DFT results

WRuAl in P3112; DFT-PBEsol (remark: without LO-TO splitting); highest zone-center phonon frequency: 364 cm-1
TaRuAs in F-43m, no. 216, at the lattice parameters of VRuAs; DFT (LDA); calculated band gap: 0.38 eV
perovskite Ti3AlC; DFT-PBEsol; formation energy: -0.64 eV/atom
Zr3Rh2In3 in P-62m, no. 189; PET-OMAD-S (machine-learned potential); elastic constant C44: 72.74 GPa; Poisson's ratio (Hill average): 0.292; longitudinal speed of sound in a polycrystal: 4.765 km/s; transverse speed of sound in a polycrystal: 2.584 km/s; elastic Debye temperature: 319.0 K
InGaAlN3 in P3m1, no. 156, biaxially strained by -3% in the (11-20) plane; PET-OMat-S (machine-learned potential); energy relative to the unstrained cell: 24.84 meV/atom; mean in-plane stress, positive in tension: -10.46 GPa
ReMoS4 in Amm2, no. 38; HSE06+D3(BJ); lowest optical phonon at the zone centre (negative if imaginary): 137.5 cm⁻¹
Pt5Sn in P-1, no. 2; DFT (LDA); density of states within about 0.4 eV of the Fermi level: 0.810 states/eV per atom
SiC2N4 in Pn-3m, no. 224, at p = 1 GPa; DFT-r2SCAN; volume: 20.7 Å³/atom
Cu2Ga2STe3 in C2, no. 5, [100]–[010] shear strain: +5.4%; DFT-r2SCAN; lowest optical phonon at the zone centre (negative if imaginary): 63.17 cm⁻¹
ZrNbSn in I4/mmm, no. 139, biaxially strained by +2% in the (110) plane; MACE-MPA-0 (machine-learned potential); lowest optical phonon at the zone centre (negative if imaginary): 74.34 cm⁻¹
cubic SrNiO3; DFT-PBEsol; volume: 10.8 Å³/atom
TiAgSn in P63/mmc, no. 194; DFT-r2SCAN; formation energy: -0.07 eV/atom
AgCuSn in Pmc21, no. 26; HISS; density of states within about 0.4 eV of the Fermi level: 0.240 states/eV per atom
Ti3MoC4 in R-3m, no. 166; SevenNet-0 (machine-learned potential); volume: 10.2 Å³/atom
Ta2FeCoPd4 in Cmmm, no. 65; DFT-PBEsol; density of states within about 0.2 eV of the Fermi level: 0.765 states/eV per atom; spin polarisation near the Fermi level: -55.48 %; shear modulus (Hill average): 103.2 GPa; Young's modulus (Hill average): 269.5 GPa; largest spin moment on one atom: 2.228 μB; Poisson's ratio (Hill average): 0.306
Ta2O5 in Cmmm, no. 65, [100]–[010] shear strain: +3.6%; revPBE0; calculated smallest direct gap: 5.130 eV; vs measured: unstrained Ta2O5 (Amm2): band gap 4.0 eV (powder, diffuse reflectance)